- PaTiTc2 (Fm-3m): r²SCAN mean atomic volume 17.4 Å³/atom
- CaPtSr (Pnma, no. 62): PBEsol mean atomic volume 27.4 Å³/atom
- BrFSn (P4/nmm, no. 129): r²SCAN mean atomic volume 22.1 Å³/atom
- β-BeH2O2: r²SCAN+rVV10 mean atomic volume 7.3 Å³/atom; vs experiment: volume = 7.36 Å³/atom (50 K, diffraction)